Simulation summary

## C (Fd-3m), +3% uniaxial strain along [001]
Tersoff (force field) results
volume per atom: 5.8 Å3/atom
experimental value: unstrained C (Fd-3m): volume 5.67 Å³/atom (diffraction)

## beta-TiPt
LDA results
volume per atom: 15.1 Å3/atom
experimental value: volume 16.26 Å³/atom (diffraction)

## beta-NaGaO$_{2}$
PET-OMAD-S (machine-learned potential) results
volume per atom: 13.3 Å3/atom
experimental value: volume 13.12 Å³/atom (diffraction)

## MgZnNF (P-6m2), -3% biaxial strain in the (0001) plane
PBEsol results
volume per atom: 11.4 Å3/atom

## CoPtPd2Si4 (Pm), +1% uniaxial strain along [010]
PBEsol results
volume per atom: 13.8 Å3/atom

## niobium vanadium nitride NbVN$_{2}$ (Pmma), +1.5% biaxial strain in the (010) plane
PBE results
volume per atom: 10.0 Å3/atom

## Ni$_{2}$Zn$_{2}$SbAs (P4mm), -1.5% uniaxial strain along [001]
PBEsol results
volume per atom: 14.5 Å3/atom

## 21R-SiC
SevenNet-0 (machine-learned potential) results
volume per atom: 10.5 Å3/atom
experimental value: SiC (P3m1): volume 10.35 Å³/atom (diffraction)